First-principles data

| Crystal | Space group | Case | Method | net magnetization [μB per atom] | expt. |
|---|---|---|---|---|---|
| Ca2Co3Zn | R-3m | - | PBEsol+SOC | 0.53 | - |
| SrFeCr2O8 | P-3m1 | [11-20] axis strained by +2%, remaining dimensions unchanged | mTASK | 0.33 | - |
| Y2Mn3FeSi4 | P-4m2 | +1.5% shear deformation between [001] and [110] | GGA-PBEsol | 0.60 | - |
| Cs2LiVI6 | P-3m1 | under uniaxial strain of +3% in the [0001] direction | r²SCAN | 0.20 | - |
| NiCO5 | P1 | spin spiral, turn angle 90° | rVV10 | 0.00 | - |
| TiCrIrZn | F-43m | ↑↑ spin arrangement | LDA | 0.71 | - |
| Fe3Co2Zn3 | R3m | under 3 GPa pressure | r²SCAN | 1.29 | - |
| MnPd5Sb | P4/mmm | - | LDA | 0.62 | - |
| AmOBr | - | two-dimensional structure, isotropic in-plane strain of +0.75% | TM | 2.00 | - |
| MnCoB2 | Pmc2_1 | under 8 GPa pressure | LDA | 0.10 | Co0.5Mn0.5B (alloy, Pnma) at ambient pressure: saturation moment per atom = 0.4245 μB (VSM) |
| CoHgF2 | R-3m | collinear uudd ordering | vdW-DF2 | 0.00 | - |
| Ba2VO3H | Immm | at 12 GPa | r²SCAN | 0.00 | - |